Ca2AgIn intermetallic (#225) by vdW-DF-cx -> DOS within ~0.4 eV of E_F 0.638 states/eV per atom
YbCuBi intermetallic (#36), zinc substituting for copper, site fraction 1/8 by hybrid DFT (HSE06) (remark: doubtful) -> DOS within ~0.4 eV of E_F 0.167 states/eV per atom
AlB2-type chromium diboride by HISS -> DOS within ~0.4 eV of E_F 0.169 states/eV per atom, spin polarisation near the Fermi level 7.59 %, largest single-site spin moment (m_max) 2.582 μ_B [lab value: ordered moment = 0.5 μB (for Cr, in a cycloidal order, by neutron scattering, on a very thin sample)]
hafnium tantalum silicide (HfTa3Si2) (#42), neutral vacant tantalum site (next to 3 Hf, 4 Si and 8 Ta), 36-atom supercell by DFT (PBEsol) -> DOS within ~0.4 eV of E_F 0.546 states/eV per atom
MgNbGa2 intermetallic (#123), neutral vacant magnesium site, 32-atom supercell by HISS -> DOS within ~0.4 eV of E_F 0.305 states/eV per atom
barium magnesium zinc germanide (BaMg2Zn2Ge2) (#166) by HSEsol -> DOS within ~0.4 eV of E_F 0.183 states/eV per atom
lanthanum silver zinc germanide (La2AgZn4Ge3) (#21) by DFT (r2SCAN) -> DOS within ~0.4 eV of E_F 0.262 states/eV per atom
La2Rh2Pd4B (P4/mmm), neutral Rh vacancy, 36-atom cell by hybrid DFT (HSE06) -> DOS within ~0.4 eV of E_F 0.148 states/eV per atom
BeAg2SnTe4 (I-42m), Pb substituting for Ag, 1 in 8 by r2SCAN+SOC (remark: doubtful: the average over energy may be far from the value at the Fermi level itself, and can even change the other way) -> DOS within ~0.4 eV of E_F 0.227 states/eV per atom
Ti4Ag3 intermetallic (#139), hafnium substituting for titanium (site 1 of 2), site fraction 1/20 by hybrid DFT (HSE06) -> DOS within ~0.4 eV of E_F 0.374 states/eV per atom
tungsten monohydride (WH) (#164), molybdenum substituting for tungsten, site fraction 1/18 by HSE12s -> DOS within ~0.4 eV of E_F 0.301 states/eV per atom
IrCo5Ni intermetallic (#107), gold substituting for iridium, site fraction 1/5 by DFT (r2SCAN) -> DOS within ~0.4 eV of E_F 0.908 states/eV per atom, spin polarisation near the Fermi level -56.87 %, total magnetic moment per cell 52.76 μ_B, largest single-site spin moment (m_max) 2.011 μ_B